{"formula": "NaCl-type tin selenide", "case": "(001) plane strained biaxially by -2%", "xc": "r2SCAN", "strain energy per atom [meV/atom]": 11.10, "mean in-plane stress σ_∥ (positive = tensile) [GPa]": -3.404}
{"formula": "monoclinic NaTlSb2Te4", "sg": "C2/m, #12", "xc": "PET-OMAD-S (machine-learned potential)", "remark": "without LO-TO splitting", "maximum zone-center phonon frequency (no LO-TO splitting) [1/cm]": 153}
{"formula": "orthorhombic calcium titanate (CaTiO3)", "sg": "Amm2, #38", "xc": "WC", "orientationally averaged effective hole mass (harmonic average) [m0]": 1.316}
{"formula": "tetragonal ordered Hf0.5Zr0.25Ti0.25S2", "sg": "P-42m, #111", "xc": "LDA", "mass density [g/cm³]": 5.503, "mean nearest-neighbor separation [Å]": 2.431, "lattice parameter along the a axis [Å]": 6.081, "length of lattice vector c [Å]": 6.141, "mean distance between the S site and its first-shell neighbors [Å]": 2.473}
{"formula": "hexagonal TiSiC2", "sg": "P63mc, #186", "case": "uniaxial ε_[0001] = +3%, ε_⊥ = 0", "xc": "LDA", "calculated minimum direct band gap [eV]": 1.096}
{"formula": "orthorhombic BaSrCoNiO5", "sg": "Pmmm, #47", "case": "external pressure of 4 GPa", "xc": "PBE", "maximum first-shell bond length around barium [Å]": 2.768, "dilatation ΔV/V [%]": -3.152}
{"formula": "germanium-II", "experiment": "Ge (Fd-3m): volume 22.63 Å³/atom (diffraction)", "xc": "PBEsol", "cell volume per atom [Å^3/atom]": 18}
{"formula": "orthorhombic MgSnSiO5", "sg": "Amm2, #38", "xc": "r2SCAN", "cell volume per atom [Å^3/atom]": 11}
{"formula": "hexagonal ordered Mo0.5W0.5S2", "sg": "P-6m2, #187", "case": "(0001) plane strained biaxially by -1%", "experiment": "unstrained Mo0.5W0.5S2 (alloy, P63/mmc): band gap 1.4 eV (photoluminescence at ambient conditions)", "xc": "GFN1-xTB (tight binding)", "remark": "doubtful: it relaxed to a cell whose proportions differ from the given one's by over 8%", "calculated bandgap energy [eV]": 1.1}
{"formula": "bcc cobalt", "experiment": "a = 2.82 Å (bcc); Co (α): density 8832 kg/m³, or 8.832 g/cm³", "xc": "PBEsol", "mass density [g/cm³]": 9.275, "mean nearest-neighbor separation [Å]": 2.393, "lattice parameter along the a axis [Å]": 2.763, "mean distance d_avg of the 8 nearest atoms from the Co site [Å]": 2.393}
{"formula": "Si3C2Ge", "sg": "P3m1", "case": "at 1.5 GPa", "xc": "LDA", "electronic DOS in a window of about ±0.4 eV centered on the Fermi energy [states/eV per atom]": 0.205}
{"formula": "trigonal InBNP", "sg": "P3m1, #156", "case": "(0001) biaxial strain, ε_∥ = -2.4%, ε_⊥ = 0", "xc": "PBE+D3", "strain energy per atom [meV/atom]": 16.37, "mean in-plane stress σ_∥ (positive = tensile) [GPa]": -8.270}
{"formula": "orthorhombic titanium niobium oxide Ti3NbO8", "sg": "Immm, #71", "xc": "r2SCAN", "remark": "doubtful", "electronic DOS in a window of about ±0.4 eV centered on the Fermi energy [states/eV per atom]": 0.357}
{"formula": "rhombohedral lithium niobium bismuth oxide Li2NbBiO6", "sg": "R3, #146", "case": "uniaxial strain ε = -1% along [0001]", "xc": "PBE", "orientationally averaged effective hole mass (harmonic average) [m0]": 2.097, "strain energy per atom [meV/atom]": 0.360, "uniaxial normal stress (compression negative) [GPa]": -0.951}
{"formula": "ordered GaTe0.5Se0.25S0.25", "case": "two-dimensional crystal, in-plane ε_xx = ε_yy = +2.4%", "xc": "HSE06@PBE", "remark": "doubtful", "electron affinity [eV]": 3.8}
{"formula": "pyrite-type ruthenium disulfide", "sg": "Pa-3, #205", "experiment": "density 6.14 g/cm³ (C2 type), a = 5.6 Å (pyrite, 298 K, X-ray diffraction)", "xc": "PBEsol", "mass density [g/cm³]": 6.321, "mean nearest-neighbor separation [Å]": 2.243, "lattice parameter along the a axis [Å]": 5.578, "mean distance d_avg of the 4 nearest atoms from the S site [Å]": 2.300}
{"formula": "WMoS2Se2", "sg": "P-6m2", "xc": "PET-OMat-S+D3(BJ) (machine-learned potential)", "remark": "without LO-TO splitting", "maximum zone-center phonon frequency (no LO-TO splitting) [1/cm]": 451}
{"formula": "HfZrSe4", "sg": "R-3m", "case": "+1% biaxial strain in the (0001) plane", "xc": "PBE", "remark": "doubtful: it includes the strain energy of another functional's geometry", "strain energy per atom [meV/atom]": -5.016}
{"formula": "trigonal ordered GaTe0.25Se0.5S0.25", "sg": "P3m1, #156", "xc": "PBE+D3(BJ)", "orientationally averaged effective hole mass (harmonic average) [m0]": 0.261}
{"formula": "trigonal ZrSnS3Se", "sg": "P3m1, #156", "case": "external pressure of 1.5 GPa", "xc": "LDA", "cell volume per atom [Å^3/atom]": 22}
{"formula": "trigonal PdPtSbBi", "sg": "P3m1, #156", "xc": "PBE", "electronic DOS in a window of about ±0.2 eV centered on the Fermi energy [states/eV per atom]": 0.530, "Fermi velocity averaged over the Fermi surface [10⁵ m/s]": 7.235}
{"formula": "hexagonal zirconium vanadium nitride ZrVN2", "sg": "P-6m2, #187", "xc": "PET-OMat-S (machine-learned potential)", "cell volume per atom [Å^3/atom]": 10}
{"formula": "In2Si2O7", "sg": "C2/m", "xc": "HSE06", "calculated minimum direct band gap [eV]": 4.767}
{"formula": "wurtzite mercury telluride", "case": "(11-20) plane strained biaxially by +1.2%", "experiment": "unstrained HgTe (F-43m): volume 33.85 Å³/atom (diffraction)", "xc": "SevenNet-l3i5 (machine-learned potential)", "cell volume per atom [Å^3/atom]": 37}